tetragonal Ba2O6TaTi (space group P4/mmm) (+1.2% biaxial strain parallel to (100)) was studied in MACE-MPA-0 (machine-learned potential), where its volume equals 14.0 Å³ per atom.

Within DFT (PBEsol), Al4As3P (space group P-43m) is found to have a bulk modulus of 76 GPa.

kesterite-type Cu2MgS4Sn was studied in HSEsol, where its theoretical lowest direct bandgap equals 1.433 eV. In experiments on Cu2MgS4Sn (I-4), the band gap is 1.55 eV (film, optical absorption).

orthorhombic MnO2Zn (space group Pmc21) was studied in DFT (PBE), where its volume equals 13.0 Å³ per atom.

Within DFT (LDA), rhombohedral In3O6Sc (space group R3) is found to have a theoretical lowest direct bandgap of 2.393 eV.

Within DFT (PBE), monoclinic CdCo2O3 (space group C2/m) (+2% biaxial strain parallel to (001)) is found to have a mean density of states in a window of roughly ±0.4 eV centred on EF of 0.592 states/eV per atom, a maximum site-projected spin moment of 2.362 μB, a strain energy of 5.453 meV per atom and an average in-plane stress (σxx + σyy)/2 (tensile > 0) of 4.506 GPa.

Within PET-OMat-S (machine-learned potential), hexagonal CoPd (space group P-6m2) is found to have a volume of 13.4 Å³ per atom.

Within DFT (PBE), orthorhombic AsGaIn2P2 (space group Imm2) (+0.75% biaxial strain parallel to (001)) is found to have a largest In–ligand distance in the first coordination shell of 2.645 angstrom and a strain perpendicular to the (001) plane of -0.735 %.

rhombohedral Ba2ClP (space group R-3m) (uniaxial strain ∥ [11-20]: -1.6%) was studied in DFT (PBEsol), where its strain energy equals 1.278 meV per atom and its uniaxial stress σ (positive in tension) equals -0.720 GPa.

orthorhombic HfMoN2 (space group Pmm2) was studied in DFT (PBE), where its wavenumber of the lowest-lying optical phonon at the Brillouin zone centre (negative if imaginary) equals 183.8 cm⁻¹.

orthorhombic La2O7TiZr (space group Cmc21) was studied in DFT (PBEsol), where its conduction-band effective mass equals 1.93 m_e.

Within CHGNet 0.3.0 (machine-learned potential), VNbO4 (space group P-421m) (-1.6% biaxial strain in the (110) plane) is found to have a volume of 11.3 Å³ per atom.

MnFeCoNi5 (space group Pmmm) was studied in SevenNet-0 (machine-learned potential), where its wavenumber of the lowest-lying optical phonon at the Brillouin zone centre (negative if imaginary) equals 111.7 cm⁻¹.

monoclinic AgAl3Ni2 (space group P2/m) was studied in DFT (r2SCAN), where its mean density of states in a window of roughly ±0.2 eV centred on EF equals 0.297 states/eV per atom.

monoclinic hafnium tetrachloride (HfCl4) (space group P2/c) was studied in HSE06@PBE, where its theoretical electronic band gap equals 5.45 eV.

BaCaSn2O6 (space group P4/mmm) was studied in PET-OMat-S (machine-learned potential) (remark: without LO-TO splitting), where its highest Γ-point phonon frequency equals 735 cm⁻¹.

Within DFT (PBE), monoclinic Pb2SSe (space group C2/m) is found to have an a of 28.31 angstrom, a lattice parameter b of 4.316 angstrom, a unit-cell parameter c of 7.476 angstrom, a density of 7.673 g/cm³, an average nearest-neighbor distance ⟨dNN⟩ of 3.028 angstrom and a ∠(a, c) of the conventional cell of 95.06 °.

tetragonal O6Pb2SnTi (space group I4mm) (at 1.5 GPa) was studied in DFT (PBE), where its theoretical lowest direct bandgap equals 2.207 eV.

trigonal Ba2CaSi6 (space group P-3m1) was studied in DFT (PBEsol), where its volume equals 23.3 Å³ per atom.

CdI2-type nickel dioxide was studied in r2SCAN+rVV10 (remark: without LO-TO splitting), where its highest Γ-point phonon frequency equals 682 cm⁻¹.

Within DFT (r2SCAN), hexagonal GeNa6O (space group P-6m2) is found to have a mean density of states in a window of roughly ±0.2 eV centred on EF of 0.302 states/eV per atom.

Within DFT (LDA), cubic magnesia (MgO) (space group Fm-3m) is found to have a hole effective mass (harmonic mean over directions) of 0.858 m_e.

orthorhombic GeO4Sn (space group Cmmm) (uniaxial strain ∥ [001]: +1.5%) was studied in PET-MAD-S 1.6 (machine-learned potential) (remark: without LO-TO splitting), where its highest Γ-point phonon frequency equals 798 cm⁻¹.

cubic CuNi2Sn (space group F-43m) (at 8 GPa) was studied in DFT (PBEsol), where its mean density of states in a window of roughly ±0.2 eV centred on EF equals 0.532 states/eV per atom and its mean Fermi velocity ⟨vF⟩ equals 6.331 10⁵ m/s.

tetragonal O8Ti3Zr (space group P-4m2) (biaxially strained by -3.6% in the (110) plane, cell otherwise fixed) was studied in DFT (r2SCAN), where its strain energy equals 43.98 meV per atom and its average in-plane stress (σxx + σyy)/2 (tensile > 0) equals -16.64 GPa.

Within DFT (PBE), a 2D sheet of germanium monoselenide (GeSe) is found to have a wavenumber of the lowest-lying optical phonon at the Brillouin zone centre (negative if imaginary) of 73.73 cm⁻¹.

Within EAM (force field), tetragonal Co2CuNi (space group P4/mmm) (remark: without LO-TO splitting) is found to have a highest Γ-point phonon frequency of 310 cm⁻¹.

Within PET-OMat-S (machine-learned potential), monoclinic HfN3TiZr (space group C2/m) (+1% biaxial strain parallel to (001)) is found to have a volume of 11.3 Å³ per atom.

Within LDA+U, Ba3VMnO8 (space group R3m) is found to have a theoretical electronic band gap of 1.75 eV.

Within DFT (PBE), orthorhombic Ge2HfNiSi2 (space group F222) (at 3 GPa) is found to have an a of 4.968 angstrom, a lattice parameter b of 8.109 angstrom, a unit-cell parameter c of 9.130 angstrom, a density of 7.921 g/cm³, an average nearest-neighbor distance ⟨dNN⟩ of 2.669 angstrom and a shortest Ge nearest-neighbour distance of 2.681 angstrom.

Within HSE06@PBE, trigonal MoSe4W (space group P-3m1) is found to have a theoretical electronic band gap of 1.19 eV. As measured, Mo0.5W0.5Se2 (monolayer, P63/mmc) has an optical gap of 1.57 eV (monolayer, 300 K, photoluminescence).

Within PET-OMat-S (machine-learned potential), WCrO6 (space group P4/mmm) is found to have a volume of 13.8 Å³ per atom.